Experiment gives unstrained SnS (Pnma) a volume of 24.54 Å³/atom (diffraction). When orthorhombic stannous sulfide [Pnma, No. 62] (+3% biaxial strain in the (001) plane) is calculated with HISS, the mean atomic volume is 26 Å³ per atom.
When ε-dititanium nitride is calculated with PET-OMat-S (machine-learned potential), the frequency of the lowest Γ-point optical mode (negative values denote imaginary frequencies) is 231.4 cm^-1.
We ran GGA-PBEsol on Cd7Se5Te2 [R3m] and found that its bulk modulus K is 48 GPa.
We ran rVV10 on h-boron nitride (+4.5% shear strain between [1-100] and [0001]) and found that its frequency of the lowest Γ-point optical mode (negative values denote imaginary frequencies) is 44.62 cm^-1.
When rhombohedral magnesium tin selenide MgSnSe3 [R-3, No. 148] is calculated with HSE06 hybrid DFT, the theoretical bandgap is 0.9 eV.
We ran r2SCAN meta-GGA on cristobalite-like boron orthophosphate (at 8 GPa) (remark: without LO-TO splitting) and found that its top zone-centre optical mode is 1120 cm^-1.
When monoclinic lithium aluminum rhodium oxide Li2AlRhO4 [P2/m, No. 10] is calculated with r2SCAN meta-GGA (remark: without LO-TO splitting), the top zone-centre optical mode is 636 cm^-1.
When tetragonal Al-Sc-Zr compound AlSc2Zr [P4/mmm, No. 123] is calculated with r2SCAN meta-GGA, the D_calc is 3.978 g/cc, the avg. NN distance r_NN is 3.022 angstrom, the a-axis length is 3.272 angstrom, the lattice parameter c is 8.114 angstrom and the average Al-site bond length (12 nearest neighbors) is 3.066 angstrom.